* Ni<sub>2</sub>AlS<sub>4</sub> (Imma): a learned potential, on a structure that the potential relaxed and DFT didn't mean atomic volume of the structure optimised with a machine-learned potential and not with DFT 15.97 Å^3/atom, energy of formation ΔE<sub>f</sub> from a machine-learned interatomic potential at the geometry optimized with that potential rather than DFT -0.710 eV atom⁻¹, MLP-predicted formation energy with respect to competing phases for a structure relaxed by the MLP only, without DFT 57 meV/atom
* KNaBa2CrRu2TaO12 (Cmme): DFT (r2SCAN) cell volume per atom 12 Å^3/atom
* ordered Ba<sub>0.375</sub>Sr<sub>0.625</sub>Si<sub>2</sub> (Pm): hybrid DFT (HSE06) theoretical VBM–CBM gap 1.2 eV
* AgNiPS<sub>4</sub> (P2<sub>1</sub>/m): r²SCAN+rVV10 net spin moment 0.0 μB/atom
* CrVO5 (P4/n): r²SCAN+U shear modulus G 37 GPa, modulus of elasticity in tension 84 GPa
* Ni<sub>3</sub>RuSb<sub>3</sub> (Cc): r²SCAN+rVV10 ΔE<sub>f</sub> -0.2 eV atom⁻¹
* Fe<sub>8</sub>NiPt<sub>7</sub> (P4/mmm): DFT (r2SCAN) cell volume per atom 14 Å^3/atom
* Cd<sub>4</sub>TlAs<sub>3</sub> (R-3m): DFT (r2SCAN) B<sub>0</sub> 41 GPa
* PdHf<sub>2</sub>O<sub>5</sub> (P-1): DFT (r2SCAN) ρ 9.59 g/cm^3, energy above the convex hull of competing phases 53 meV/atom, atomisation energy per atom 6.82 eV atom⁻¹, DOS(E<sub>F</sub>) 0.04 per eV per atom
* BeZr<sub>2</sub>O<sub>5</sub> (P2<sub>1</sub>/c): DFT (r2SCAN) shear modulus G 70 GPa, modulus of elasticity in tension 182 GPa
* MgCu2 (Fd-3m): DFT (r2SCAN) cell volume per atom 14 Å^3/atom [lab value: volume 14.42 Å³/atom (diffraction)]
* ordered Zr<sub>0.5</sub>Ti<sub>0.5</sub>O<sub>2</sub> (Pca2<sub>1</sub>): DFT (r2SCAN) ΔE<sub>f</sub> -3.5 eV atom⁻¹ [lab value: ZrTiO4 (orthorhombic alpha-PbO2 type, disordered, Pbcn): formation enthalpy -2015 kJ/mol (powder, 298 K, oxide-melt solution calorimetry with tabulated oxide enthalpies)]